Q: What does DFT (PBEsol) give for InN (P-6m2)?
A: The density of states N(E) averaged over approximately EF ± 0.2 eV is 0.172 states/eV per atom, the ⟨vF⟩ is 4.107 10⁵ m/s and the energy relative to wurtzite is 535.7 meV/atom.

Q: What does DFT (PBE) give for SrPbRu2O6 (Pmma) (Pmma order with 67% unlike pairs)?
A: The ρ_calc is 7.851 g/cc, the mean NN distance is 2.110 Å, the unit-cell parameter a is 7.904 Å, the cell length b is 5.587 Å and the c-axis length is 5.680 Å.

Task: estimate the r2SCAN meta-GGA result for InGaAs2 (P3m1, No. 156) ((0001) in-plane biaxial strain of +0.8%) (remark: without LO-TO splitting).
Answer: ω_max(Γ) 258 cm-1

Q: What does r2SCAN meta-GGA give for Pd5TlSe (P4/mmm, No. 123) (remark: without LO-TO splitting)?
A: The ω_max(Γ) is 197 cm-1.

Q: What does DFT (PBE) give for Li2FeTe2 (P-4m2, No. 115) ((001) in-plane biaxial strain of +0.5%) (remark: not the ground state)?
A: The volume is 26.0 Å³/atom.

Task: estimate the PBE+D3(BJ) result for H4MgZnO4 (C2/m).
Answer: min. optical phonon freq. at Γ (imag. as negative) 142.3 cm-1

Task: estimate the HSE06@PBE result for a freestanding sheet of BSb.
Answer: valence band maximum below the vacuum level 4.60 eV

Task: estimate the HSE06@PBE result for HfZrGe4Si2O16 (C2/m, No. 12) ((001) in-plane biaxial strain of -1.5%).
Answer: calculated VBM–CBM gap 3.77 eV

Task: estimate the HSE06 hybrid DFT result for Ag2H2OTe (Pm, No. 6) (remark: doubtful: the step to a band edge, which was taken from another method's bands, may not hold here).
Answer: calculated minimum vertical band gap 1.014 eV

Task: estimate the HSE06@PBE result for AlN (P-6m2, No. 187).
Answer: calculated minimum vertical band gap 2.886 eV
As measured, AlN (F-43m) has a smallest direct gap of 5.93 eV (film, spectroscopic ellipsometry).

Task: estimate the MACE-MPA-0 (machine-learned potential) result for InAlGa2O6 (R3, No. 146).
Answer: formation energy from the elements -2.19 eV per atom

Task: estimate the PET-MAD-S 1.6 (machine-learned potential) result for W3MoO12 (P4/mmm, No. 123) (sheared by +3.38% between the [100] and [001] axes).
Answer: strain energy per atom 3.101 meV/atom and tangential stress 2.173 GPa